First-principles data

Crystal; Space group; System; experiment; Method; Remark; Result
Cd2I3Cl; R-3m; -; -; HSE06@PBE; -; calculated minimum vertical band gap 2.719 eV
SnSi2O6; C2, #5; -; -; AM05; -; CBM effective mass 0.71 m_0
CrVBi2; P-3m1, #164; -; -; PET-OMat-S (machine-learned potential); -; ΔE_f 0.39 eV/atom
NbCrN2; Pmm2; -1.2% uniaxial strain along [001]; -; PBE; -; V/N 9.5 Å^3/atom
Y2Ge2O5; P-3m1, #164; -; -; rVV10; -; V/N 15.1 Å^3/atom
Ag2Mg2CO; R3m, #160; (0001) biaxial strain, ε = +0.8%; -; SevenNet-l3i5 (machine-learned potential); -; "ΔE vs. the undeformed cell 0.772 meV per atom; ⟨σ_∥⟩ (tension positive) 0.954 GPa"
GeSi2O6; C2; +2.4% uniaxial strain along [001]; -; PBE; -; CBM effective mass 0.53 m_0
copper silver sulfide; Cmcm, #63; -; -; PET-OMat-S (machine-learned potential); -; lowest Γ-point phonon frequency excluding acoustic modes (imaginary reported as negative) 34.13 cm^-1
Sb4As3I3; Cm, #8; -; -; PBE+D3(BJ); -; calculated band gap 0.00 eV
InAl2As3; P3m1, #156; -; -; PBEsol; -; V/N 24.6 Å^3/atom
K2ZnSiH8; P3m1, #156; -; -; r²SCAN+D3(BJ); -; V/N 17.1 Å^3/atom
cesium lead tribromide; I4/mcm, #140; -; -; PET-OMAD-S (machine-learned potential); -; ΔE_f -1.41 eV/atom
RuIr; P4/mmm; +1.5% shear strain between [001] and [110]; -; r2SCAN; -; "DOS within ~0.2 eV of E_F 0.842 states/eV per atom; average Fermi velocity 7.240 10⁵ m/s"
Ga3AlB2N6; Amm2, #38; 2 GPa; -; vdW-DF-cx; -; calculated band gap 2.23 eV
2H-tungsten(IV) selenide; -; (0001) biaxial strain, ε = -1.2%; unstrained WSe2 (P63/mmc): highest zone-centre phonon 310 cm⁻¹ (resonant Raman scattering); PBE+D3(BJ); without LO-TO splitting; highest phonon wavenumber at q = 0 (without LO–TO splitting) 309 cm^-1
thortveitite (Sc2Si2O7); C2/m; +3% biaxial strain in the (001) plane; -; PBE; -; "longest Si–X distance (X = first-shell neighbor) 1.652 angstrom; lattice strain perpendicular to the (001) planes -2.918 %"
TaPt3; Pm-3m, #221; -; -; PBEsol; -; K_0 292 GPa
TaW4GeSi9; I4mm; -; -; LDA; doubtful: it includes the strain energy of another functional's geometry; ΔE_f -0.39 eV/atom
GeSc2Se2Te2; R-3m, #166; -; -; PBE+D3(BJ); -; DOS within ~0.2 eV of E_F 0.837 states/eV per atom
In2AlN3; Cmc21; +2.25% biaxial strain in the (100) plane; -; HSE06@PBE; -; calculated band gap 1.42 eV
SnSi4Ge5; Imm2, #44; -; -; HSE06@PBE; doubtful: the step to a band edge, which was taken from another method's bands, may not hold here; calculated minimum vertical band gap 0.853 eV
YScGaN3; P3m1, #156; (0001) biaxial strain, ε = +0.75%; -; PBE; -; lattice strain perpendicular to the (0001) planes -0.363 %
hexagonal gadolinium(III) oxide; P-3m1, #164; -; -; WC+U; -; largest on-site spin moment 6.994 Bohr magnetons
cooperite (platinum monosulfide); -; -; a = 3.47, c = 6.11 Å (cooperite, 298 K, X-ray diffraction), density 10.04 g/cm³ (cooperite, tetragonal); PBEsol; -; "a-axis lattice constant 3.473 angstrom; lattice parameter c 6.069 angstrom; crystal density 10.30 g/cc; mean nearest-neighbor separation 2.306 angstrom; shortest bond length from Pt to its first coordination sphere 2.306 angstrom; longest Pt–X distance (X = first-shell neighbor) 2.306 angstrom"